Task: estimate the HSE06@PBE result for β-Y2Si2O7 (-3% biaxial strain in the (100) plane).
Answer: computed min. direct gap 6.571 eV

Q: What does DFT-r2SCAN give for Ca3VO4 (space group Pm-3m)?
A: The θD from elastic constants is 680.7 K.

Q: What does GFN1-xTB (tight binding) give for ZrSi5N8 (space group #6)?
A: The mh* (harmonic average over directions) is 2.106 m₀.

Task: estimate the GLLB-SC result for HfSn2S3Se3 (space group #8).
Answer: electron effective mass 0.75 m₀

Task: estimate the DFT-PBE result for ordered Hf0.25Ti0.25Zr0.5S2 (space group #21).
Answer: V/N 23 Å^3/atom

Task: estimate the BLYP result for a 2D slab of VPbPCl (on the lattice of TaPbPCl) (remark: doubtful).
Answer: DOS near EF (about ±0.2 eV) 0.427 states/eV per atom

Task: estimate the PBE0 result for ordered Si0.125Ge0.875 (space group #25) (+2% biaxial strain in the (100) plane, other dimensions held) (remark: doubtful: the run may have ended in a false, metastable or unconverged electronic or spin state).
Answer: computed min. direct gap 0.498 eV

Q: What does DFT-PBEsol give for ordered Zn3Ga0.5Al1.5O6 (space group #8) (+1% biaxial strain in the (001) plane)?
A: The V/N is 11 Å^3/atom.

Task: estimate the DFT-PBE result for Rb2TlSbCl6 (space group Fm-3m).
Answer: ΔHf -1.4 eV/atom

Task: estimate the DFT (LDA) result for WPF (space group #187).
Answer: ΔHf -0.6 eV/atom

Q: What does PET-OMAD-S (machine-learned potential) give for In2PbP2 (space group #63)?
A: The bulk modulus is 44 GPa.

Task: estimate the SevenNet-0 (machine-learned potential) result for ZrNiSn (space group #189).
Answer: ΔHf -0.6 eV/atom

Task: estimate the DFT-HSE06 result for a 2D slab of SnSe2.
Answer: computed min. direct gap 1.758 eV

Task: estimate the TASK result for As2O2Te (space group #160).
Answer: computed bandgap energy 0.8 eV

Task: estimate the r²SCAN+rVV10 result for HfFe (space group #187).
Answer: DOS near EF (about ±0.4 eV) 0.577 states/eV per atom and largest local magnetic moment (spin contribution) 2.227 μB

Task: estimate the vdW-DF result for RbK2Mn2F7 (space group #139) (+1.5% biaxial strain in the (001) plane) (remark: not the ground state).
Answer: largest local magnetic moment (spin contribution) 4.641 μB

Q: What does RPBE give for LiAs (space group #19) (at 3 GPa)?
A: The computed bandgap energy is 0.5 eV.

Q: What does DFT-PBEsol give for PtNi3SiGe3 (space group Pm) (-2.4% uniaxial strain along [001], other dimensions held)?
A: The DOS near EF (about ±0.2 eV) is 0.283 states/eV per atom, the strain-induced change in total energy is 5.768 meV per atom and the tension-positive uniaxial stress is -5.700 GPa.

Task: estimate the PET-OMat-S (machine-learned potential) result for ordered Sc0.5Al0.25In0.25N (space group #5).
Answer: V/N 11 Å^3/atom

Task: estimate the SevenNet-l3i5 (machine-learned potential) result for WRh3 (space group #194) (+1% biaxial strain in the (0001) plane).
Answer: V/N 15 Å^3/atom
Experimentally, unstrained WRh3 (P63/mmc) has a volume of 14.00 Å³/atom (diffraction).

Q: What does DFT-PBE give for WOS (space group #65) (+1% uniaxial strain along [100])?
A: The V/N is 15 Å^3/atom.

Q: What does DFT-PBE give for HfWO4 (space group #7)?
A: The V/N is 11 Å^3/atom.

Task: estimate the PET-OMat-S (machine-learned potential) result for YCd2Si2 (space group P-3m1).
Answer: bulk modulus 66 GPa

Task: estimate the PET-MAD-S 1.6 (machine-learned potential) result for ordered Si0.5Ge0.5 (space group #160) (+2.4% biaxial strain in the (0001) plane, other dimensions held).
Answer: strain-induced change in total energy 14.24 meV per atom and mean in-plane stress σ∥ (positive = tensile) 4.216 GPa

Task: estimate the rev-vdW-DF2 result for orthorhombic GeSe (-2.4% biaxial strain in the (100) plane, other dimensions held).
Answer: nearest-neighbor distance averaged over all atoms 2.586 Å, minimum distance from Se to its nearest neighbors 2.586 Å and longest Se bond length in the first coordination shell 2.594 Å

Q: What does PBE+D3(BJ) give for ordered BiSbS1.5Te1.5 (space group #160)?
A: The elastic stiffness constant C33 is 45.76 GPa, the elastic stiffness constant C44 is 25.92 GPa and the Poisson's ratio (Hill) is 0.249.

Q: What does DFT-PBEsol give for AgYSe2 (space group #156)?
A: The electron effective mass is 0.15 m₀.

Q: What does PBE0@PBE give for B1 SrTe (+2% uniaxial strain along [111], other dimensions held)?
A: The computed bandgap energy is 3.2 eV.
When unstrained SrTe (Fm-3m) is measured, the smallest direct gap is 3.6 eV (optical spectroscopy).

Q: What does DFT-PBEsol give for anatase HfO2 (space group #141) (remark: without LO-TO splitting)?
A: The highest optical phonon frequency at Γ is 660 cm-1.
Experiment gives HfO2 (monoclinic, P21/c) a highest zone-centre phonon of 774 cm⁻¹ (highest Raman-active mode, Raman spectroscopy).

Q: What does DFT-PBE give for Au (space group Im-3m)?
A: The V/N is 18 Å^3/atom.
Experimentally, Au (Fm-3m) has a volume of 16.88 Å³/atom (293 K, diffraction).

Q: What does DFT-PBEsol give for Co5Pd2 (space group #12) (+3% biaxial strain in the (100) plane)?
A: The DOS near EF (about ±0.2 eV) is 1.106 states/eV per atom, the DOS spin polarization near EF is -73.18 %, the largest local magnetic moment (spin contribution) is 1.820 μB and the mean in-plane stress σ∥ (positive = tensile) is 9.838 GPa.

Q: What does PET-OMat-S (machine-learned potential) give for B20 MnSi (space group P213) (+0.8% uniaxial strain along [111])?
A: The strain-induced change in total energy is 0.677 meV per atom and the tension-positive uniaxial stress is 2.369 GPa.